Computed values

formula & symmetry & case & experiment & functional & remark & result \\
\hline
FeMnPt6 & P4/mmm, no. 123 & - & - & vdW-DF & - & net spin moment 1.07 μB/atom \\
Ge3Si2Sn5 & Cm, no. 8 & +0.5% biaxial strain in the (001) plane & - & PET-OMat-S (machine-learned potential) & - & strain energy Es 0.435 meV atom⁻¹; ⟨σ∥⟩ (tension positive) 0.464 GPa \\
MnO6TeY & C2/c, no. 15 & - & - & PBE+U & - & largest local spin magnetic moment μ_spin 3.850 μ_B \\
MgCdZn2O4 & P3m1 & +1.5% biaxial strain in the (0001) plane & - & PBEsol & - & lattice parameter a 3.366 Å; lattice parameter c 10.65 Å; crystallographic density Dx 5.269 g/cm^3; avg. NN distance rNN 1.997 Å; smallest first-neighbour distance of cadmium 2.144 Å; longest center-to-vertex distance in the Cd coordination polyhedron 2.228 Å \\
GeSb2Se2Te2 & Imm2 & - & - & PET-OMAD-S (machine-learned potential) & without LO-TO splitting & maximum zone-center phonon frequency (no LO-TO splitting) 193 cm-1 \\
HfO6Pb2Sr & Fm-3m, no. 225 & - & - & revPBE & - & density of electronic states g(E) within roughly 0.2 eV on either side of the Fermi level 1.340 states/eV per atom \\
Fe2GaN3 & Imm2, no. 44 & +1.2% biaxial strain in the (100) plane & - & PBE & - & density of electronic states g(E) within roughly 0.2 eV on either side of the Fermi level 0.612 states/eV per atom; strain energy Es 3.138 meV atom⁻¹; ⟨σ∥⟩ (tension positive) 4.021 GPa \\
CuMoTi & F-43m, no. 216 & - & - & LAK & - & average volume per atom 18.9 Å³/atom \\
AlCoNi2 & R3m, no. 160 & - & - & EAM (force field) & doubtful: it relaxed to a cell whose proportions differ from the given one's by over 8% & lowest zone-center optical phonon frequency (negative if imaginary) 85.49 cm-1 \\
GaKO4Si & P6_3, no. 173 & - & - & r²SCAN & - & me* 0.48 mₑ \\
Hg2MgS2Se & P3m1, no. 156 & - & - & PBEsol & - & computed band gap Eg 0.00 eV \\
MgO2Zn & Cm, no. 8 & - & - & PBE & - & me* 0.26 mₑ \\
alpha-N2SZr2 & - & +1.2% biaxial strain in the (11-20) plane & N2SZr2 (P63/mmc): optical gap = 2.9 eV (film, nanostructure, 99 nm, ellipsometry) & HSE06@PBE & - & computed band gap Eg 1.64 eV \\
Ag6InSn & P4/mmm, no. 123 & +2% uniaxial strain along [001] & - & SevenNet-0 (machine-learned potential) & - & strain energy Es 0.774 meV atom⁻¹; uniaxial normal stress (compression negative) 0.658 GPa \\
LaZnGa & P-6m2 & - & - & rSCAN & - & computed band gap Eg 0.00 eV \\
CrO2Pd & C2/m, no. 12 & -1.5% uniaxial strain along [010] & - & PBE & - & lattice parameter a 5.023 Å; b-axis length 2.932 Å; lattice parameter c 6.341 Å; crystallographic density Dx 7.007 g/cm^3; avg. NN distance rNN 1.987 Å; smallest first-neighbour distance of chromium 1.974 Å \\
NbWMoC3 & P-6m2 & P-6m2 order with 0% unlike pairs & - & PET-OMat-S (machine-learned potential) & - & energy relative to the ordered P3m1 structure 20.61 meV atom⁻¹ \\
ScTaB2 & Pmn21 & -1.5% uniaxial strain along [010] & - & PBEsol & - & average volume per atom 11.7 Å³/atom \\
Ti2NbWCo8 & Pmm2 & +1% biaxial strain in the (010) plane & - & SevenNet-l3i5 (machine-learned potential) & - & strain energy Es 2.616 meV atom⁻¹; ⟨σ∥⟩ (tension positive) 3.301 GPa \\
AlCNb2 MAX phase & P6_3/mmc, no. 194 & - & - & PBE & - & average volume per atom 14.6 Å³/atom \\
BiScSTe2 & - & sheet, +2% biaxial strain in its plane & - & WC & - & computed band gap Eg 0.82 eV \\
C2PbSi & P3m1, no. 156 & - & - & MACE-MPA-0 (machine-learned potential) & - & Hill shear modulus 51.80 GPa; Young's modulus (Voigt–Reuss–Hill average) 140.2 GPa; stiffness matrix element C11 218.9 GPa; stiffness matrix element C12 90.36 GPa; stiffness matrix element C13 132.0 GPa; stiffness matrix element C33 339.9 GPa \\
MoO3Pb & Pm-3m, no. 221 & at 20 GPa & MoO3Pb (Pm-3m) at ambient pressure: a = 3.999 Å (neutron powder diffraction at room temperature) & r²SCAN & - & lattice parameter a 3.888 Å; crystallographic density Dx 9.919 g/cm^3; avg. NN distance rNN 2.105 Å; mean distance d_avg of the 12 nearest atoms from the Pb site 2.749 Å \\
CoFeNi2 & Pmmm, no. 47 & -3% biaxial strain in the (001) plane, other dimensions held & - & PBEsol & - & avg. NN distance rNN 2.367 Å; smallest first-neighbour distance of nickel 2.367 Å; longest center-to-vertex distance in the Ni coordination polyhedron 2.481 Å \\
CdS5Zn4 & I-4m2, no. 119 & +2% biaxial strain in the (110) plane & - & PBE & - & (110) out-of-plane strain -2.480 % \\
NbO4Zr & P2_1, no. 4 & - & - & r2SCAN+rVV10 & doubtful: it includes the strain energy of another functional's geometry & ΔHf -3.31 eV atom⁻¹ \\
alpha-iron(III) fluoride & - & - & ordered moment = 4.45 μB (rhombohedral, for Fe, neutron diffraction) & r²SCAN & - & largest local spin magnetic moment μ_spin 4.199 μ_B \\
MoP & P-6m2 & - & volume = 14.35 Å³/atom (diffraction) & PBEsol & - & average volume per atom 14.1 Å³/atom \\
S (sulfur) & P3_221, no. 154 & - & S (Fddd): volume = 25.32 Å³/atom (diffraction) & PBE+D3(BJ) & - & average volume per atom 23.8 Å³/atom \\
YScO3 (yttrium scandate) & Pnma, no. 62 & +4.5% biaxial strain in the (001) plane & unstrained YScO3 (perovskite, Pnma): density = 4.931 g/cm³ (from unit-cell volume) & PBE & - & lattice parameter a 6.000 Å; b-axis length 8.353 Å; lattice parameter c 5.262 Å; crystallographic density Dx 4.581 g/cm^3; avg. NN distance rNN 2.152 Å; smallest first-neighbour distance of oxygen 2.100 Å \\
BaCaO6Ti2 & P4/mmm, no. 123 & +4.5% biaxial strain in the (110) plane, other dimensions held & - & PBE & doubtful & orientationally averaged effective hole mass (harmonic average) 1.289 mₑ \\
As2Ga4PSb & R3m, no. 160 & - & - & PBEsol & - & ΔHf -0.24 eV atom⁻¹ \\